HfZrTiSiO8 in I-4m2, +2% biaxial strain in the (110) plane, other dimensions held / PBE / hole effective mass (harmonic mean over directions) 4.129 m0 / strain energy per atom 12.53 meV per atom / average in-plane stress (σxx + σyy)/2 (tensile > 0) 8.607 GPa
bridgmanite (MgSiO3) in Pnma, +0.75% uniaxial strain along [100] / LDA / hole effective mass (harmonic mean over directions) 1.406 m0 / strain energy per atom 0.730 meV per atom / uniaxial stress σ (positive in tension) 3.634 GPa
trigonal WMoSeTe2S in P3m1, trigonal, +1.5% biaxial strain in the (0001) plane, other dimensions held / PBEsol / hole effective mass (harmonic mean over directions) 0.876 m0
Mo2S3Se in P3m1 / GLLB-SC / hole effective mass (harmonic mean over directions) 0.793 m0
tetragonal Mg2STe in P4/mmm, tetragonal / r²SCAN (remark: doubtful) / hole effective mass (harmonic mean over directions) 0.397 m0
3R-molybdenum disulfide in R3m, rhombohedral, +2.25% shear strain between [0001] and [11-20] / LDA / hole effective mass (harmonic mean over directions) 0.653 m0 / strain energy per atom 0.685 meV per atom / τ_shear 0.597 GPa [expt.: unstrained MoS2 (2H, P63/mmc): hole mass 0.8 m_e (in the basal plane, 20 K, ARPES)]
monoclinic MgCd3ZnTe5 in Cm, monoclinic / LDA / hole effective mass (harmonic mean over directions) 0.177 m0
cubic Ba3SrTe4 in Pm-3m, cubic, +2% uniaxial strain along [110] / r²SCAN / hole effective mass (harmonic mean over directions) 0.418 m0 / strain energy per atom 2.042 meV per atom / uniaxial stress σ (positive in tension) 0.772 GPa